{"formula": "Mg3Bi", "sg": "Pm-3m", "case": "(111) surface, 7.9 Å film", "xc": "PET-MAD-S 1.6 (machine-learned potential)", "surface energy σ [J/m2]": 0.49}
{"formula": "delafossite PdCoO2 (11-20) surface", "sg": "R-3m", "case": "thickness t = 7.2 Å", "xc": "DFT-PBE", "E_vac − EF [eV]": 4.69, "experiment": "PdCoO2 (R-3m): work function = 7.8 eV (single crystal, (0001) face, scanning tunnelling microscopy)"}
{"formula": "monoclinic Ga2O3", "case": "neutral Ga vacancy (6-fold site), simulation box of 30 atoms", "xc": "AM05", "net magnetic moment of the simulation cell (spin only) [μ_B]": 3, "largest single-site spin moment (m_max) [μ_B]": 0.649}
{"formula": "HfZrVN3", "sg": "P3m1", "xc": "DFT-PBEsol", "remark": "doubtful", "lattice parameter a [Å]": 3.126, "lattice parameter c [Å]": 7.481}